{"compound": "Mn2FeCo", "space_group": "I4/mmm, tetragonal", "system": "Zn at the Mn position, 1 in 16", "method": "DFT-PBEsol", "remark": "doubtful", "a [Å]": 3.476, "c [Å]": 6.949, "average distance from the dopant site to its 12 nearest neighbors [Å]": 2.497, "lattice volume change on a per-atom basis [%]": 2.748}
{"compound": "Ti4Zn", "space_group": "Fmmm, orthorhombic", "method": "DFT-r2SCAN", "a [Å]": 4.088, "b lattice parameter [Å]": 4.111, "c [Å]": 19.74, "calculated density [g/cm^3]": 5.142, "mean NN distance [Å]": 2.812, "mean Ti–neighbor distance (12 nearest neighbors) [Å]": 2.875}
{"compound": "ordered Hf0.25Ti0.75O2", "space_group": "Cm, monoclinic", "method": "DFT-HSE06", "a [Å]": 10.55, "b lattice parameter [Å]": 3.832, "c [Å]": 7.622}
{"compound": "TiTaW6", "space_group": "P4/mmm, tetragonal", "system": "Pb at the Ta position, 1 in 4", "method": "DFT-r2SCAN", "a [Å]": 4.511, "c [Å]": 6.371, "average distance from the dopant site to its 8 nearest neighbors [Å]": 2.821, "lattice volume change on a per-atom basis [%]": 1.083}
{"compound": "rock-salt PbTe", "space_group": "Fm-3m", "method": "DFT-PBEsol", "a [Å]": 6.445, "lab value": "a = 6.454 Å (300 K)"}
{"compound": "Ge6SSe3Te2", "space_group": "P1, triclinic", "system": "Bi at the Te position (site 2 of 2), 1 in 8", "method": "DFT-PBEsol", "remark": "doubtful: the cells may differ in a second way, such as a distortion that only some of them made, so their differences needn't come from the stated change", "a [Å]": 4.009, "b lattice parameter [Å]": 8.009, "c [Å]": 8.948, "average distance from the dopant site to its 6 nearest neighbors [Å]": 2.925, "lattice volume change on a per-atom basis [%]": -0.098}
{"compound": "ZrNbGa", "space_group": "P4/nmm", "method": "DFT-r2SCAN", "a [Å]": 3.860, "c [Å]": 7.620}
{"compound": "Rh3Ge2", "space_group": "P-3m1, trigonal", "system": "Al at the Ge position, 1 in 12", "method": "DFT-r2SCAN", "a [Å]": 4.077, "c [Å]": 5.186, "average distance from the dopant site to its 8 nearest neighbors [Å]": 2.538, "lattice volume change on a per-atom basis [%]": -0.368}
{"compound": "CrB-type ScSi", "space_group": "Cmcm, orthorhombic", "method": "DFT-r2SCAN", "a [Å]": 3.992, "b lattice parameter [Å]": 9.894, "c [Å]": 3.662, "lab value": "a = 3.988, b = 9.882, c = 3.659 Å (powder, experimental cell quoted from ICSD 42946, on the paper's own axes)"}
{"compound": "Sr3Pd7Si2", "space_group": "C2/m", "method": "DFT-PBEsol", "a [Å]": 9.802, "b lattice parameter [Å]": 5.659, "c [Å]": 8.740}
{"compound": "Mn3RhN", "space_group": "P-4m2", "system": "Ni substituting for Rh, 1 in 8", "method": "DFT-r2SCAN", "a [Å]": 3.941, "c [Å]": 3.878, "average distance from the dopant site to its 12 nearest neighbors [Å]": 2.760, "lattice volume change on a per-atom basis [%]": -0.426}
{"compound": "Li2ThAs2", "space_group": "P-3m1, trigonal", "system": "Se at the As position, 1 in 18", "method": "DFT-r2SCAN", "a [Å]": 4.292, "c [Å]": 6.998, "average distance from the dopant site to its 7 nearest neighbors [Å]": 2.865, "lattice volume change on a per-atom basis [%]": -0.296}
{"compound": "TiGa2", "system": "(001) slab, about 12 Å thick", "method": "DFT-PBEsol", "a [Å]": 3.881, "b lattice parameter [Å]": 3.881, "mean NN distance [Å]": 2.675, "vertical distance between the top and bottom atoms [Å]": 10.47}
{"compound": "ScPt9Sn2", "space_group": "P4/mmm, tetragonal", "system": "Bi at the Sn position, 1 in 4", "method": "DFT-r2SCAN", "a [Å]": 4.022, "c [Å]": 12.11, "average distance from the dopant site to its 12 nearest neighbors [Å]": 2.891, "lattice volume change on a per-atom basis [%]": 1.337}
{"compound": "Ga5N3As2", "space_group": "C2, monoclinic", "method": "DFT-HSE06", "a [Å]": 10.95, "b lattice parameter [Å]": 4.963, "c [Å]": 7.781, "calculated density [g/cm^3]": 5.932, "mean NN distance [Å]": 2.067, "angle β between the conventional lattice vectors a and c [degrees]": 134.3}
{"compound": "Zr6NbC7", "space_group": "R-3m, rhombohedral", "system": "Hf at the Zr position (site 1 of 3), 1 in 18", "method": "DFT-PBEsol", "a [Å]": 3.275, "c [Å]": 56.22, "average distance from the dopant site to its 6 nearest neighbors [Å]": 2.312, "lattice volume change on a per-atom basis [%]": -0.184}
{"compound": "Fe-langasite Sr3Fe3Si2SbO14", "method": "DFT-r2SCAN", "remark": "not the ground state", "a [Å]": 8.327, "c [Å]": 5.159, "lab value": "a = 8.289, c = 5.144 Å (295 K, X-ray powder diffraction)"}
{"compound": "Sc3CoAu2", "space_group": "P4/mmm", "system": "Nb substituting for Sc (13-fold site), 1 in 12", "method": "DFT-r2SCAN", "a [Å]": 3.267, "c [Å]": 10.17, "average distance from the dopant site to its 13 nearest neighbors [Å]": 2.930, "lattice volume change on a per-atom basis [%]": -0.325}
{"compound": "SnGe3Si2N8", "space_group": "R-3m, rhombohedral", "system": "B at the Si position, 1 in 4", "method": "DFT-r2SCAN", "a [Å]": 5.736, "c [Å]": 14.55, "average distance from the dopant site to its 4 nearest neighbors [Å]": 1.873, "lattice volume change on a per-atom basis [%]": 0.058}
{"compound": "rhombohedral double perovskite Ba2BiTaO6", "method": "DFT-r2SCAN", "a [Å]": 6.099, "c [Å]": 14.72}
{"compound": "YZnGa2", "space_group": "P4/mmm, tetragonal", "method": "DFT-r2SCAN", "a [Å]": 4.242, "c [Å]": 4.175}
{"compound": "Cd2Hg2SeTe3", "space_group": "Cm", "method": "DFT-r2SCAN", "a [Å]": 7.918, "b lattice parameter [Å]": 4.586, "c [Å]": 14.96, "calculated density [g/cm^3]": 6.652, "mean NN distance [Å]": 2.775, "mean Te–neighbor distance (4 nearest neighbors) [Å]": 2.829}
{"compound": "La9In3N2", "space_group": "P-3m1", "method": "DFT-r2SCAN", "a [Å]": 7.279, "c [Å]": 8.919}
{"compound": "SnSi3C", "space_group": "R3m, rhombohedral", "method": "DFT-r2SCAN", "a [Å]": 3.715, "c [Å]": 46.57}